PtNiGe2 in #26, uniaxial strain ∥ [001]: -1% by GGA-PBEsol -> length of lattice vector a 3.578 Å, unit-cell parameter b 5.990 Å, length of lattice vector c 5.453 Å, crystal density 11.34 g/cm^3, average nearest-neighbour interatomic distance 2.392 Å, distance from germanium to the closest atom in its first coordination shell 2.373 Å
AlGaNAs in #6 by GGA-PBEsol -> formation energy per atom -0.50 eV atom⁻¹
TiSnSe4, sheet by GGA-PBEsol -> vacuum work function 5.74 eV
Ti3VO8 in #12 by SevenNet-l3i5 (machine-learned potential) -> frequency of the lowest Γ-point optical mode (negative values denote imaginary frequencies) -98.38 1/cm
In4Ga4SSe7 in #6 by HSE06@PBE -> calculated E_gap 1.21 eV
SrTiO3 in #99, pressure: 3 GPa by MACE-MPA-0 (machine-learned potential) -> volume 12.1 Å³/atom; vs expt.: SrTiO3 (Pm-3m) at ambient pressure: volume 11.91 Å³/atom (diffraction)
MgLa2GeO6 in #123 by MACE-MPA-0 (machine-learned potential) -> formation energy per atom -2.89 eV atom⁻¹
SnHfO4 in #65 by DFT-LDA -> frequency of the lowest Γ-point optical mode (negative values denote imaginary frequencies) 99.60 1/cm